DFT results

- Zn6SSe2Te3 [Pm]: Stillinger-Weber (force field) (remark: without LO-TO splitting) highest phonon wavenumber at q = 0 (without LO–TO splitting) 416 cm⁻¹
- Bi2GeO5 [Cmc2_1], +2% biaxial strain in (100), no Poisson relaxation: TM calculated lowest direct band-gap energy E_dir 2.551 eV [expt.: Bi2GeO5 (orthorhombic, Cmc21): optical gap = 3.35 eV (powder, nanostructure, from absorption edge near 370 nm, nanosheet microflowers, UV-vis diffuse reflectance)]
- CsRbNaAs [P63mc]: DFT-r2SCAN average volume per atom 38.4 Å³ per atom
- PtAg3Cu4 [Pmm2], (010) biaxial strain, ε = -0.75%: EAM (force field) E(ε) − E(0) 0.539 meV atom⁻¹, mean biaxial stress (tension positive) -0.823 GPa
- Ag2AsOF5 [Imm2], (001) biaxial strain, ε = +1%: DFT-PBEsol calculated band-gap energy 1.19 eV
- CH3N3O2S [P-1], ε_[001] = +2%, uniaxial: r2SCAN+rVV10 average volume per atom 11.0 Å³ per atom [expt.: unstrained CH3N3O2S (P-1): volume = 11.45 Å³/atom (120 K, diffraction)]
- Li3GdSb2 [P-3m1]: DFT-PBEsol net magnetization 1.17 μB per atom
- CsHgGaF6 [P312]: SCAN0 calculated band-gap energy 6.23 eV
- Mo2CoB2 [Immm]: DFT (LDA) (remark: doubtful: it includes the strain energy of another functional's geometry) E_f -0.57 eV/atom
- AgCu2MnSe4 [Ama2]: OFR2 DOS within ~0.4 eV of EF 0.707 states/eV per atom, electron spin polarization in an energy window around EF 25.11 %, maximum local spin moment 3.513 μ_B
- Ti2FeIr2CuGa2 [P-4m2]: DFT-PBEsol E_f -0.54 eV/atom
- Ir3Rh3Al2 [Pmmm]: DFT-PBEsol DOS within ~0.2 eV of EF 0.965 states/eV per atom